Measurements on WSe2 (P63/mmc) find a hole mobility of 80 cm²/(V s) (1e+16 carriers per cm³, 295 K, Hall mobility, Hall coefficient and conductivity). Measurements on unstrained WSe2 (P63/mmc) find an electron mobility of 100 cm²/(V s). PBEsol on HSE06 bands + SOC gives 2H-WSe2 (+1.5% biaxial strain in the (0001) plane) an out-of-plane component of the electron mobility μ_n under in-plane strain (300 K) of 3.419 cm² V⁻¹ s⁻¹, a 300 K hole mobility μ_p, avg. over crystal directions of 608.9 cm² V⁻¹ s⁻¹, a 300 K average hole mobility in the plane of the applied strain of 721.1 cm² V⁻¹ s⁻¹ and a μ_h (300 K, perpendicular to the strained plane) of 384.6 cm² V⁻¹ s⁻¹.